Computed values

Crystal & Symmetry & System & measured & Functional & Remark & net magnetic moment μ [μB per atom] \\
\hline
Sr3Cu2Fe2O5Se2 & I4/mmm & - & - & r²SCAN & - & 0.67 \\
Co7 Nb2 & C2/m, No. 12 & +1.6% (100) biaxial strain, out-of-plane dimension fixed & - & r²SCAN & - & 1.04 \\
Co1 Ni1 Pt4 & P4/nmm, No. 129 & +1.5% shear deformation between [110] and [001] & - & HSE & - & 0.74 \\
B2 ErZn & - & - & - & GGA-PBEsol & - & 1.19 \\
Cu1 Mn1 Rb1 Te2 & I$\bar{4}$m2, No. 119 & [001] axis strained uniaxially by -2.4% & - & GGA-PBEsol & - & 1.00 \\
Pt1 S8 Sn2 V1 & P2/m, No. 10 & [100] axis strained uniaxially by -3.6% & - & rev-vdW-DF2 & - & 0.08 \\
Mn1 O8 Ta3 & Cm, No. 8 & at the lattice parameters of V$_{3}$MnO$_{8}$ & - & r²SCAN & - & 0.33 \\
Mg1 O10 P2 V2 & C2/m, No. 12 & [010] axis strained uniaxially by +1% & - & HSE & - & 0.13 \\
Cu3 Mn1 O4 & Cmmm, No. 65 & - & - & r²SCAN & - & 0.12 \\
LiMnPO5 & P-1 & - & - & HSE & - & 0.00 \\
Fe1 K1 O3 & Pm$\bar{3}$m, No. 221 & 120° spiral magnetic order & - & GGA-PBEsol & - & 0.00 \\
L10 FeNi & P4/mmm & +2.4% uniaxial strain along [001], other dimensions held & unstrained FeNi (alloy, Fm-3m): saturation moment per atom 1.64 μB (magnetic induction) & r²SCAN-L & - & 1.66 \\
Cr3GaTiSe8 & R3m & spins parallel & - & M06-SX & - & 0.69 \\
Co2 Ni2 Pt3 & I4mm, No. 107 & - & - & HSE & doubtful: the cell isn't fully relaxed & 1.01 \\
Fe2 Ni2 Pt5 Si1 & P4/mmm, No. 123 & - & - & PBEsol+SOC & doubtful & 0.81 \\
Ag1 La2 Tb1 & Imm2, No. 44 & - & - & HSE & not the ground state & 1.62 \\